{"compound": "LiAg2La3O6", "space_group": "C2/m", "method": "AM05", "remark": "doubtful", "mh* (harmonic average over directions) [m_e]": 1.761}
{"compound": "BaGa2Te4", "space_group": "P4/nbm", "method": "DFT-r2SCAN", "mh* (harmonic average over directions) [m_e]": 0.647, "maximum zone-centre vibrational frequency of the computational cell [cm^-1]": 234.4}
{"compound": "Zr2TiFe3", "space_group": "R-3m", "method": "mTASK", "remark": "doubtful", "DOS within ~0.2 eV of EF [states/eV per atom]": 0.564, "spin polarisation near the Fermi level [%]": 9.36, "maximum spin magnetic moment on a single atom [Bohr magnetons]": 2.690}
{"compound": "SrNiBr6", "space_group": "R-3m", "method": "vdW-DF2", "theoretical energy gap [eV]": 0.00}
{"compound": "ordered Mg0.25Zn0.75O", "space_group": "Cmcm", "measured": "Mg0.25Zn0.75O (alloy, P63mc): band gap 3.83 eV (film, optical absorption)", "method": "DFT-r2SCAN", "theoretical energy gap [eV]": 1.90}
{"compound": "Ta2Se3", "space_group": "P21/m", "method": "r²SCAN+SOC", "DOS within ~0.2 eV of EF [states/eV per atom]": 0.374}
{"compound": "Cu2ZnGeTe3S", "space_group": "Cm", "system": "uniaxial ε_[010] = +3.6%, ε⊥ = 0", "method": "DFT-r2SCAN", "average distance from each atom to its closest neighbor [angstrom]": 2.433, "shortest S–X distance (X in the first shell) [angstrom]": 2.302, "maximum first-shell S–neighbour separation r_max [angstrom]": 2.410}
{"compound": "Au2Te2S", "space_group": "C2/m", "method": "DFT-PBEsol", "remark": "without LO-TO splitting", "maximum zone-center phonon frequency (no LO-TO splitting) [cm^-1]": 305}
{"compound": "Co4Ni4As3P", "space_group": "I4mm", "method": "vdW-DF2", "V/N [Å3/atom]": 13.4}
{"compound": "Nb2Mo2Se5Te3", "space_group": "P3m1", "method": "r²SCAN+rVV10+SOC", "DOS within ~0.4 eV of EF [states/eV per atom]": 0.290, "maximum spin magnetic moment on a single atom [Bohr magnetons]": 0.529, "maximum absolute site-resolved orbital moment m_orb [Bohr magnetons]": 0.013}
{"compound": "SrPdH2", "space_group": "R-3m", "method": "rSCAN", "mh* (harmonic average over directions) [m_e]": 0.378}
{"compound": "Hf2SnSiO8", "space_group": "I-4m2", "method": "revTPSS", "ΔHf [eV/atom]": -2.75}
{"compound": "D03 Cu3Al", "system": "uniaxial ε_[001] = +2%, ε⊥ = 0", "method": "DFT-r2SCAN", "lowest ω_opt(Γ) (< 0 if imaginary) [cm^-1]": 154.4}
{"compound": "TaRuO4", "space_group": "Cmmm", "method": "AM05", "remark": "doubtful", "V/N [Å3/atom]": 11.1}
{"compound": "CsRbAgSb", "space_group": "Ama2", "system": "-1.5% (001) biaxial strain", "method": "DFT-r2SCAN", "lowest ω_opt(Γ) (< 0 if imaginary) [cm^-1]": 34.88, "average ε∞": 6.147, "zero-frequency electronic refractive index (directional average)": 2.479}
{"compound": "Bi3InS6", "space_group": "R3m", "system": "+1.5% (0001) biaxial strain", "method": "r²SCAN+D3(BJ)", "lattice parameter a [angstrom]": 4.017, "unit cell dimension c [angstrom]": 54.75, "mass per unit volume [g/cm³]": 6.083, "average distance from each atom to its closest neighbor [angstrom]": 2.730, "shortest Bi–X distance (X in the first shell) [angstrom]": 2.716, "maximum first-shell Bi–neighbour separation r_max [angstrom]": 2.979}
{"compound": "NaLi2BN2", "space_group": "I4/mmm", "method": "PET-OMAD-S+D3(BJ) (machine-learned potential)", "lowest ω_opt(Γ) (< 0 if imaginary) [cm^-1]": -119.7}
{"compound": "AlGaPN", "space_group": "I-4m2", "method": "DFT-r2SCAN", "ΔHf [eV/atom]": 0.04}
{"compound": "PbSnSSe", "space_group": "R-3m", "system": "under biaxial strain of -3% in the (0001) plane, other dimensions fixed", "method": "PET-MAD-S 1.6 (machine-learned potential)", "remark": "without LO-TO splitting", "maximum zone-center phonon frequency (no LO-TO splitting) [cm^-1]": 240}
{"compound": "LaZrZn6", "space_group": "P-6m2", "method": "DFT-HSE06", "remark": "doubtful: it includes the strain energy of another functional's geometry", "ΔHf [eV/atom]": -0.23}
{"compound": "ZnAg3", "space_group": "Pm-3m", "method": "PET-MAD-S 1.6 (machine-learned potential)", "V/N [Å3/atom]": 16.5}
{"compound": "CoNi4", "space_group": "Immm", "method": "HISS", "remark": "doubtful: the cell isn't fully relaxed", "DOS within ~0.2 eV of EF [states/eV per atom]": 0.309, "spin polarisation near the Fermi level [%]": -35.69, "maximum spin magnetic moment on a single atom [Bohr magnetons]": 2.361}
{"compound": "Ca3S2BrCl", "space_group": "Cm", "method": "DFT-HSE06", "lowest ω_opt(Γ) (< 0 if imaginary) [cm^-1]": 82.00}
{"compound": "Hf2Ti2CN3", "space_group": "Pmmm", "method": "PBEsol+DMFT", "long-time d-shell moment in the paramagnet (maximum over sites) [Bohr magnetons]": 0.099, "largest instantaneous d-shell magnetic moment [Bohr magnetons]": 1.463, "quasiparticle mass enhancement": 1.121}